Task: estimate the r2SCAN result for WNi6Zn (P4/mmm).
Answer: a-axis length 3.574 angstrom, cell parameter along the c axis 7.056 angstrom, crystal density 11.08 g/cc, average nearest-neighbor distance ⟨dNN⟩ 2.506 angstrom, shortest Ni nearest-neighbour distance 2.502 angstrom and maximum first-shell bond length around nickel 2.528 angstrom

Q: What does r2SCAN give for Mg4STe3 (Cm) (-1% biaxial strain in the (001) plane)?
A: The a-axis length is 14.54 angstrom, the cell parameter along the b axis is 4.382 angstrom, the cell parameter along the c axis is 7.738 angstrom, the crystal density is 3.499 g/cc, the average nearest-neighbor distance ⟨dNN⟩ is 2.622 angstrom and the shortest S nearest-neighbour distance is 2.459 angstrom.

Task: estimate the r2SCAN result for Y3C2 (C2/m).
Answer: a-axis length 6.295 angstrom, cell parameter along the b axis 3.634 angstrom, cell parameter along the c axis 9.303 angstrom, crystal density 4.538 g/cc, average nearest-neighbor distance ⟨dNN⟩ 2.435 angstrom and average distance from Y to its 3 nearest neighbors 2.469 angstrom

Q: What does r2SCAN give for Pd5Sn7 (I4mm)?
A: The a-axis length is 8.745 angstrom, the cell parameter along the c axis is 6.615 angstrom, the crystal density is 8.948 g/cc and the average nearest-neighbor distance ⟨dNN⟩ is 2.693 angstrom.

Task: estimate the r2SCAN result for NbVW (Imma).
Answer: a-axis length 5.125 angstrom, cell parameter along the b axis 5.213 angstrom, cell parameter along the c axis 7.295 angstrom, crystal density 11.17 g/cc and average nearest-neighbor distance ⟨dNN⟩ 2.720 angstrom

Task: estimate the r2SCAN result for CaLaNi2Si4 (Amm2) (at 4 GPa).
Answer: a-axis length 3.968 angstrom, cell parameter along the b axis 4.095 angstrom, cell parameter along the c axis 16.53 angstrom, crystal density 5.054 g/cc, average nearest-neighbor distance ⟨dNN⟩ 2.487 angstrom and shortest Si nearest-neighbour distance 2.257 angstrom

Q: What does r2SCAN give for monoclinic Ga2S3?
A: The a-axis length is 11.23 angstrom, the cell parameter along the b axis is 6.449 angstrom, the cell parameter along the c axis is 7.057 angstrom, the crystal density is 3.574 g/cc and the angle between the a and c axes of the conventional cell is 121.1 deg.
In experiments on Ga2S3 (Cc), a = 11.127, b = 6.412, c = 7.038 Å (monoclinic alpha'-Ga2S3, 300 K, powder XRD, on the paper's own axes) and the density is 3.75 g/cm³.

Task: estimate the PBEsol result for W3TiC2Si2 (P3m1).
Answer: a-axis length 3.096 angstrom, cell parameter along the c axis 12.16 angstrom, crystal density 11.17 g/cc and average nearest-neighbor distance ⟨dNN⟩ 2.238 angstrom

Q: What does r2SCAN give for Pd5Sn (R32)?
A: The a-axis length is 4.837 angstrom, the cell parameter along the c axis is 13.89 angstrom, the crystal density is 11.53 g/cc and the average nearest-neighbor distance ⟨dNN⟩ is 2.789 angstrom.

Task: estimate the r2SCAN result for CaWO4 (I41/a) ((001) plane strained biaxially by +1.5%).
Answer: a-axis length 5.321 angstrom, cell parameter along the c axis 11.22 angstrom, crystal density 6.017 g/cc, average nearest-neighbor distance ⟨dNN⟩ 1.897 angstrom, shortest O nearest-neighbour distance 1.791 angstrom and maximum first-shell bond length around oxygen 1.791 angstrom
Measurements on unstrained CaWO4 (scheelite, I41/a) find a = 5.24, c = 11.35 Å (powder, XRD) and a density of 6.1 g/cm³ (synthetic).

Task: estimate the r2SCAN result for half-Heusler ScAuPb.
Answer: a-axis length 6.583 angstrom, crystal density 10.46 g/cc and average nearest-neighbor distance ⟨dNN⟩ 2.851 angstrom

Task: estimate the r2SCAN result for zincblende BeSe (F-43m).
Answer: a-axis length 5.167 angstrom, crystal density 4.236 g/cc, average nearest-neighbor distance ⟨dNN⟩ 2.237 angstrom, shortest Be nearest-neighbour distance 2.237 angstrom and maximum first-shell bond length around beryllium 2.237 angstrom
In experiments on it, a = 5.137 Å and the density is 4.315 g/cm³ (sphalerite).

Task: estimate the r2SCAN result for rhombohedral LiNbO3 (R3c) ((0001) plane strained biaxially by -2%).
Answer: a-axis length 5.035 angstrom, cell parameter along the c axis 14.05 angstrom, crystal density 4.775 g/cc, average nearest-neighbor distance ⟨dNN⟩ 1.898 angstrom, shortest Li nearest-neighbour distance 1.997 angstrom and maximum first-shell bond length around lithium 2.212 angstrom
Experimentally, unstrained LiNbO3 (R3c) has a = 5.15, c = 13.867 Å (298 K). Experimentally, unstrained LiNbO3 (trigonal 3m, R3c) has a density of 4.64 g/cm³ (single crystal).

Task: estimate the rVV10 result for AsSBr (P-1) (at 6 GPa).
Answer: a-axis length 3.637 angstrom, cell parameter along the b axis 6.311 angstrom, cell parameter along the c axis 6.738 angstrom, crystal density 4.655 g/cc, average nearest-neighbor distance ⟨dNN⟩ 2.572 angstrom and shortest As nearest-neighbour distance 2.445 angstrom

Q: What does r2SCAN give for Mn2Fe2Ni (I4mm) (uniaxially strained by +1% along [001])?
A: The a-axis length is 2.655 angstrom, the cell parameter along the c axis is 18.45 angstrom, the crystal density is 7.155 g/cc, the average nearest-neighbor distance ⟨dNN⟩ is 2.541 angstrom, the shortest Fe nearest-neighbour distance is 2.461 angstrom and the maximum first-shell bond length around iron is 2.655 angstrom.

Task: estimate the r2SCAN result for Ti2WAl3 (P2/m).
Answer: a-axis length 4.038 angstrom, cell parameter along the b axis 4.186 angstrom, cell parameter along the c axis 5.902 angstrom, crystal density 6.386 g/cc, average nearest-neighbor distance ⟨dNN⟩ 2.707 angstrom and average distance from W to its 12 nearest neighbors 2.793 angstrom

Task: estimate the r2SCAN result for V2In (I4/mmm).
Answer: a-axis length 3.185 angstrom, cell parameter along the c axis 9.389 angstrom, crystal density 7.558 g/cc, average nearest-neighbor distance ⟨dNN⟩ 2.626 angstrom, shortest In nearest-neighbour distance 2.885 angstrom and maximum first-shell bond length around indium 3.185 angstrom

Task: estimate the r2SCAN result for γ′-TaCo3.
Answer: a-axis length 3.600 angstrom, crystal density 12.73 g/cc, average nearest-neighbor distance ⟨dNN⟩ 2.546 angstrom, shortest Co nearest-neighbour distance 2.546 angstrom and maximum first-shell bond length around cobalt 2.546 angstrom
As measured, TaCo3 (Pm-3m) has a = 3.647 Å (α, fcc) and a density of 12.25 g/cm³ (α, Cu3Au type, X-ray density, metastable phase, X-ray diffraction).

Task: estimate the r2SCAN result for Na2Cu2ZrTe4 (C2/m).
Answer: a-axis length 15.31 angstrom, cell parameter along the b axis 4.120 angstrom, cell parameter along the c axis 8.017 angstrom, crystal density 5.532 g/cc, average nearest-neighbor distance ⟨dNN⟩ 2.780 angstrom and angle between the a and c axes of the conventional cell 113.1 deg

Q: What does r2SCAN give for Hf2ZrCN2 (I4mm)?
A: The a-axis length is 3.234 angstrom, the cell parameter along the c axis is 13.83 angstrom, the crystal density is 11.21 g/cc and the average nearest-neighbor distance ⟨dNN⟩ is 2.269 angstrom.

Task: estimate the r2SCAN result for La4Sc (R-3m) (at a pressure of 2 GPa).
Answer: a-axis length 3.579 angstrom, cell parameter along the c axis 43.23 angstrom, crystal density 6.237 g/cc, average nearest-neighbor distance ⟨dNN⟩ 3.458 angstrom, shortest La nearest-neighbour distance 3.377 angstrom and maximum first-shell bond length around lanthanum 3.684 angstrom

Task: estimate the r2SCAN result for Si3Ge2Sn (I-4m2) (at 3 GPa).
Answer: a-axis length 3.969 angstrom, cell parameter along the c axis 16.96 angstrom, crystal density 4.328 g/cc, average nearest-neighbor distance ⟨dNN⟩ 2.408 angstrom, shortest Ge nearest-neighbour distance 2.389 angstrom and maximum first-shell bond length around germanium 2.560 angstrom

Q: What does r2SCAN give for HfPd6Zn (P4/mmm) (+0.75% biaxial strain in the (001) plane)?
A: The a-axis length is 3.974 angstrom, the cell parameter along the c axis is 7.722 angstrom, the crystal density is 12.01 g/cc, the average nearest-neighbor distance ⟨dNN⟩ is 2.759 angstrom, the shortest Hf nearest-neighbour distance is 2.793 angstrom and the maximum first-shell bond length around hafnium is 2.810 angstrom.

Q: What does r²SCAN+D3(BJ) give for GaBNAs (P-6m2)?
A: The a-axis length is 3.276 angstrom, the cell parameter along the c axis is 6.909 angstrom, the crystal density is 4.383 g/cc, the average nearest-neighbor distance ⟨dNN⟩ is 1.891 angstrom, the shortest B nearest-neighbour distance is 1.891 angstrom and the maximum first-shell bond length around boron is 1.891 angstrom.